{"formula": "HfVSe4", "sg": "P2/m", "case": "under biaxial strain of +1.5% in the (100) plane", "xc": "PBE+D3(BJ)", "lattice constant a [Å]": 5.875, "lattice constant b [Å]": 3.586, "lattice constant c [Å]": 6.232, "density [g/cm³]": 6.897, "mean distance to the nearest neighbour [Å]": 2.559, "shortest distance from Hf to its first shell of neighbours [Å]": 2.641}
{"formula": "HgZnS2", "sg": "P3m1", "case": "-0.8% axial strain in the [0001] direction", "xc": "PW91", "lowest optical phonon at the zone centre (negative if imaginary) [cm⁻¹]": 43.20}
{"formula": "CoSb2 (cobalt diantimonide)", "sg": "Pa-3", "xc": "DFT (PBEsol)", "bulk modulus [GPa]": 112}
{"formula": "InGaZnO4 (IGZO)", "sg": "R3m", "case": "-0.5% axial strain in the [11-20] direction", "xc": "PET-OMat-S (machine-learned potential)", "energy relative to the unstrained cell [meV/atom]": 0.149, "uniaxial stress, positive in tension [GPa]": -0.777}
{"formula": "Al3As2Sb", "sg": "P3m1", "case": "under biaxial strain of -4.5% in the (11-20) plane", "xc": "PBE0@PBE", "calculated band gap [eV]": 1.33}
{"formula": "CdInGaSe4", "sg": "I-4", "case": "under biaxial strain of -1.5% in the (110) plane", "xc": "DFT (r2SCAN)", "hole mass (harmonic mean over directions) [m_e]": 0.336, "energy relative to the unstrained cell [meV/atom]": 3.259, "mean in-plane stress, positive in tension [GPa]": -1.163}
{"formula": "SnCdSe2", "case": "sheet, +1.5% uniaxial strain along a shortest lattice vector", "xc": "DFT (r2SCAN)", "calculated band gap [eV]": 1.61}
{"formula": "WP (tungsten phosphide)", "sg": "P-6m2", "xc": "DFT (PBEsol)", "volume [Å³/atom]": 14.2, "lab value": "WP (Pnma): volume 14.39 Å³/atom (diffraction)"}
{"formula": "Tl4V2O7", "sg": "P-3m1", "xc": "DFT (PBE)", "remark": "doubtful", "mean electron effective mass [m_e]": 1.32}
{"formula": "calomel (mercurous chloride)", "xc": "HSE06@PBE", "calculated smallest direct gap [eV]": 3.848}
{"formula": "Sn3Ge2", "sg": "P4/mbm", "xc": "DFT (PBE)", "volume [Å³/atom]": 24.5}
{"formula": "Au5CuSn6", "sg": "P-3m1", "xc": "DFT (r2SCAN)", "volume [Å³/atom]": 22.2}